Simulation summary

In the lab, YOF (R-3m) shows a volume of 13.10 Å³/atom (diffraction). We ran DFT (PBEsol) on tetragonal YOF (space group P4/nmm) and found that its volume is 13.0 Å³/atom.